Calculated properties

We ran DFT-r2SCAN on RbFe12Co14Ga4 in P3m1 and found that its volume is 13.4 Å³/atom. We ran DFT-r2SCAN on Nb6K2P3S6 in Pmc2_1 and found that its volume is 19.6 Å³/atom. We ran r²SCAN+D4 on PtGe2Te2I2Cl2 in P-3m1 and found that its volume is 29.7 Å³/atom. We ran DFT-r2SCAN on TbLiSe2 in R-3m and found that its volume is 23.3 Å³/atom. We ran DFT-r2SCAN on PtZn2O4 in P1 and found that its volume is 11.2 Å³/atom. We ran DFT-r2SCAN on Gd2YMg2Si3O11N in I-4 and found that its volume is 11.2 Å³/atom. We ran r²SCAN+rVV10 on Ta2HfGe in P4_2/n and found that its volume is 18.0 Å³/atom. We ran DFT-r2SCAN on LaMnTi2O6 in P42/nmc and found that its volume is 11.4 Å³/atom. We ran DFT-r2SCAN on Mg7YSr3LiN8 in P3m1 and found that its volume is 13.8 Å³/atom. When GaLuSr3O6 in R-3c is calculated with HSEsol, the volume is 13.6 Å³/atom. When Zn2SiO4 in R-3 is calculated with DFT-HSE06, the volume is 12.5 Å³/atom. When it is measured, the volume is 12.42 Å³/atom (diffraction). We ran HSE06+D3 on ZnCd2MgGe4N8 in P-4 and found that its volume is 12.0 Å³/atom.